First-principles data

crystal & space group & method & density of states within about 0.2 eV of the Fermi level [states/eV per atom] & spin polarisation near the Fermi level [%] & largest spin moment on one atom [μB] & measured \\
\hline
Mn₂ErGe₂ & I4/mmm, No. 139 & PBEsol & 1.912 & -76.27 & 2.494 & ordered moment = 6.81 μB (polycrystal, for Er, 1.8 K, neutron powder diffraction) \\